Computed values

[rev-vdW-DF2] ScAlO3 (R3m), +2% uniaxial strain along [11-20]: mean atomic volume = 10.6 Å³ per atom; vs experiment: unstrained ScAlO3 (Pnma): volume 9.30 Å³/atom (293 K, diffraction)